Task: estimate the r2SCAN+D4 result for monoclinic Cl₄Te in #15.
Answer: ΔEf -0.78 eV atom⁻¹
Experiment gives it a formation enthalpy of -77.2 kcal/mol (298 K).

Q: What does vdW-DF-cx give for rhombohedral H₃InO₃ in #148?
A: The ΔEf is -1.28 eV atom⁻¹.
In the lab, H3InO3 (Im-3) shows a formation enthalpy of -895 kJ/mol (298 K).

Task: estimate the PBE0 result for rock-salt ThC in Fm-3m.
Answer: mean atomic volume 19.2 Å³ per atom

Task: estimate the r2SCAN0 result for NASICON-type O₁₂P₃RbTi₂.
Answer: elastic modulus C33 263 GPa, elastic modulus C44 93.7 GPa and elastic modulus C66 57.0 GPa

Task: estimate the DFT (PBE) result for Th3P4-type La₃S₄.
Answer: magnetic moment per atom 0.00 μB per atom

Q: What does MS2 give for rocksalt SnTe in #225?
A: The elastic modulus C33 is 132 GPa, the elastic modulus C44 is 15.8 GPa and the elastic modulus C66 is 15.8 GPa.
Measurements on it find a C44 of 11.72 GPa (298 K).

Q: What does r2SCAN meta-GGA give for magnesite (MgCO3) in R-3c?
A: The calculated bandgap energy is 5.78 eV.

Q: What does HSEsol give for C15 ZrV2 in Fd-3m?
A: The spin magnetic moment of V is 1.69 Bohr magnetons.

Task: estimate the DFT (PBE) result for marcasite FeTe2 in Pnnm.
Answer: spin magnetic moment of Fe 0.00 Bohr magnetons

Task: estimate the HSE06 hybrid DFT result for B₂Ni₃O₆ kotoite.
Answer: spin magnetic moment of Ni 1.73 Bohr magnetons

Task: estimate the HSEsol result for rhombohedral Sb₂Te₃.
Answer: bulk modulus B 31 GPa
In experiments on it, the bulk modulus is 36.1 GPa (alpha, rhombohedral, powder, equation of state from earlier experiments).

Task: estimate the B3LYP result for orthorhombic BCMo₂ in #63.
Answer: bulk modulus B 321 GPa

Task: estimate the vdW-DF2 result for cubic SZn (remark: without LO-TO splitting).
Answer: highest phonon wavenumber at q = 0 (without LO–TO splitting) 235 cm⁻¹
Experimentally, it has a highest zone-centre phonon of 277.5 cm⁻¹ (16 K, Raman scattering).

Task: estimate the r2SCAN+D4 result for cubic AgBiBr₆Cs₂ in #225.
Answer: a 11.293 Å
In experiments on it, a = 11.271 Å (double perovskite).

Task: estimate the RPBE result for BaZnP2O7 in P-1 (remark: of the electrons alone, at long wavelengths).
Answer: index of refraction (n) 1.66 and birefringence 0.0751

Task: estimate the HSE06+D3 result for InAlP2 in I-42d.
Answer: mean atomic volume 22.1 Å³ per atom

Task: estimate the DFT (PBE) result for B1 TeYb.
Answer: bulk modulus B 38 GPa
When it is measured, the bulk modulus is 46 GPa (powder, high-pressure X-ray diffraction).

Task: estimate the HSE06 hybrid DFT result for chalcopyrite CdSnAs2 in I-42d.
Answer: elastic modulus C33 77.0 GPa, elastic modulus C44 36.3 GPa and elastic modulus C66 35.0 GPa

Task: estimate the HSE06 hybrid DFT result for chalcopyrite As₂CdSi (using the r²SCAN-relaxed structure).
Answer: calculated direct band gap 1.43 eV
Experimentally, As2CdSi (I-42d) has a band gap of 1.6 eV (chalcopyrite, 298 K).

Q: What does HSE06 hybrid DFT give for Ca4LaO(BO3)3 in Cm?
A: The calculated direct band gap is 6.01 eV.

Q: What does r2SCANh give for monoclinic CsInTe₂ in #15?
A: The a is 12.537 Å, the cell parameter along the b axis is 12.537 Å, the c-axis lattice parameter is 18.273 Å and the lattice parameter β is 99.86 degrees.

Q: What does revPBE give for rhombohedral B₈Ce₁₅N₂₅ in #167?
A: The magnetic moment per atom is 0.11 μB per atom.

Q: What does B3LYP give for alpha-CaH₂?
A: The a is 5.950 Å, the cell parameter along the b axis is 3.577 Å and the c-axis lattice parameter is 6.802 Å.
Experimentally, it has a = 5.995, b = 3.598, c = 6.806 Å (293 K, diffraction, on the paper's own axes).

Q: What does B3LYP give for cubic Mg₂Si in #225?
A: The ΔEf is -0.27 eV atom⁻¹.
Measurements on it find a formation enthalpy of -67 kJ/mol.

Q: What does BLYP give for half-Heusler BiLaPd?
A: The mean atomic volume is 29.9 Å³ per atom.

Q: What does PBE0 give for orthorhombic Ga₂Ru in #70?
A: The ΔEf is -0.60 eV atom⁻¹.
Experimentally, it has a formation enthalpy of -123 kJ/mol, or -0.4249 eV/atom (powder, high-temperature direct synthesis calorimetry).

Task: estimate the RPA result for zinc-blende HgSe in F-43m (on the r2SCAN+rVV10 structure).
Answer: bulk modulus B 54 GPa
When it is measured, the bulk modulus is 53.8 GPa.

Q: What does rVV10 give for Dy4GaSbS9 in Aea2?
A: The mean atomic volume is 22.4 Å³ per atom.
When Dy4GaSbS9 (Aea2) is measured, the volume is 21.73 Å³/atom (293 K, diffraction).

Task: estimate the DFT (PBEsol) result for red bronze KMo3O9 in C2/m.
Answer: ΔEf -2.06 eV atom⁻¹

Q: What does HISS give for monoclinic CeClO₄W in #7 (using the r2SCAN+U-optimized structure)?
A: The calculated bandgap energy is 4.07 eV.

Task: estimate the HLE17 result for Tm2CdS4 in Fd-3m (on the r2SCAN structure) (remark: 4f levels left out).
Answer: calculated direct band gap 1.89 eV
Experiment gives it an optical gap of 2.4 eV (spinel, approximate, optical absorption).

Task: estimate the DFT (PBE) result for tetragonal P₂S₈Zn₃ in #118.
Answer: mean atomic volume 22.1 Å³ per atom
Experiment gives it a volume of 21.31 Å³/atom (diffraction).